Calculated properties

* monoclinic ruthenium phosphide RuP<sub>4</sub> (space group P2<sub>1</sub>/c, no. 14): r2SCAN meta-GGA volume per atom 15.7 Å³ per atom [experiment: RuP4 (P-1): volume 15.44 Å³/atom (diffraction)]